Calculated properties

Task: estimate the revPBE result for ordered AlAs₀.₅Sb₀.₅ in P-4m2, tetragonal.
Answer: bulk modulus 55 GPa

Task: estimate the MACE-MPA-0 (machine-learned potential) result for GeSi₁₁ in Pmm2, orthorhombic.
Answer: bulk modulus 85 GPa

Task: estimate the r²SCAN result for rutile stannic oxide in P4₂/mnm, tetragonal (started as rutile).
Answer: bulk modulus 207 GPa
Experimentally, it has a bulk modulus of 212.3 GPa (cassiterite (rutile structure), 298 K, adiabatic).

Task: estimate the MEAM (force field) result for bcc iron in Im-3m, cubic (started as bcc).
Answer: bulk modulus 173 GPa
Experimentally, it has a bulk modulus of 168 GPa.

Task: estimate the MACE-MPA-0 (machine-learned potential) result for In2GaAlS6 in Cm.
Answer: bulk modulus 54 GPa

Q: What does MACE-MPA-0 (machine-learned potential) give for PbGe2Si3N8 in Pm?
A: The bulk modulus is 131 GPa.

Task: estimate the r²SCAN result for cubic perovskite barium plumbate.
Answer: bulk modulus 120 GPa

Task: estimate the PET-MAD-S 1.6 (machine-learned potential) result for MoHf₂N₃ in P-3m1, trigonal.
Answer: bulk modulus 243 GPa

Q: What does PET-OMat-S (machine-learned potential) give for PdPt₃Si₄ in Pm, monoclinic?
A: The bulk modulus is 167 GPa.

Q: What does PET-MAD-S 1.6 (machine-learned potential) give for Ru₃Hf₃As₂P in P-6, hexagonal?
A: The bulk modulus is 183 GPa.

Task: estimate the PET-OMAD-S (machine-learned potential) result for YIn5N6 in P2/m.
Answer: bulk modulus 161 GPa

Task: estimate the SevenNet-l3i5 (machine-learned potential) result for ordered Hf₀.₆Zr₀.₂Ti₀.₂N in Imm2, orthorhombic.
Answer: bulk modulus 257 GPa

Task: estimate the PBE result for spinel magnesium gallate in Fd-3m, cubic.
Answer: bulk modulus 163 GPa
Measurements on it find a bulk modulus of 192 GPa (spinel, single crystal, 298 K, derived from measured elastic stiffnesses).

Q: What does PBEsol give for Cu in Fm-3m (remark: doubtful)?
A: The bulk modulus is 175 GPa.
When it is measured, the bulk modulus is 131 GPa (approximate).

Q: What does PET-OMat-S (machine-learned potential) give for NiIrRu₂ in Pmm2, orthorhombic?
A: The bulk modulus is 285 GPa.

Task: estimate the PET-MAD-S 1.6+D3(BJ) (machine-learned potential) result for AlB5N5P in Cm.
Answer: bulk modulus 79 GPa

Task: estimate the PBE result for zirconium silicon telluride (ZrSiTe) in P4/nmm, tetragonal (remark: doubtful: it relaxed to a cell whose proportions differ from the given one's by over 8%).
Answer: bulk modulus 42 GPa
In the lab, it shows a bulk modulus of 40.9 GPa (single crystal, high-pressure single-crystal X-ray diffraction).

Task: estimate the r²SCAN result for NaCl-type tin antimonide.
Answer: bulk modulus 57 GPa

Q: What does RPBE give for PbLi₂NP in P4/mmm, tetragonal?
A: The bulk modulus is 57 GPa.

Task: estimate the CHGNet 0.3.0 (machine-learned potential) result for RuTaO₄ in Cmmm, orthorhombic.
Answer: bulk modulus 185 GPa

Task: estimate the PBEsol result for Al₂PN in P-4m2, tetragonal.
Answer: bulk modulus 119 GPa

Task: estimate the PET-OMat-S (machine-learned potential) result for indium bismuthide (InBi) in F-43m, cubic.
Answer: bulk modulus 30 GPa

Q: What does PBEsol give for W2F5 in P4/mmm?
A: The bulk modulus is 111 GPa.

Task: estimate the PET-MAD-S 1.6 (machine-learned potential) result for AlGa₅As₆ in R3, rhombohedral.
Answer: bulk modulus 66 GPa

Task: estimate the SevenNet-l3i5 (machine-learned potential) result for Ga₆WTa in C2/m, monoclinic.
Answer: bulk modulus 139 GPa

Task: estimate the PBEsol result for B2 AlPd in Pm-3m.
Answer: bulk modulus 171 GPa

Task: estimate the MACE-MPA-0 (machine-learned potential) result for ordered AlP₀.₈₇₅Sb₀.₁₂₅ in R3m, rhombohedral.
Answer: bulk modulus 89 GPa

Q: What does PET-OMat-S (machine-learned potential) give for Hg₃Sb in Pmmm, orthorhombic?
A: The bulk modulus is 31 GPa.

Q: What does GFN1-xTB (tight binding) give for GeSi₃C₃Sn in Pmm2, orthorhombic?
A: The bulk modulus is 158 GPa.

Q: What does MACE-MPA-0 (machine-learned potential) give for BiVO4 in Cmmm (remark: doubtful: it relaxed to a cell whose proportions differ from the given one's by over 8%)?
A: The bulk modulus is 164 GPa.
In the lab, BiVO4 (C2/c) shows a bulk modulus of 150 GPa.

Q: What does SevenNet-l3i5 (machine-learned potential) give for ordered In₀.₅GaAl₀.₅O₃ in Cm, monoclinic?
A: The bulk modulus is 146 GPa.

Task: estimate the PBE result for GaIn₂NSb₂ in P3m1, trigonal.
Answer: bulk modulus 48 GPa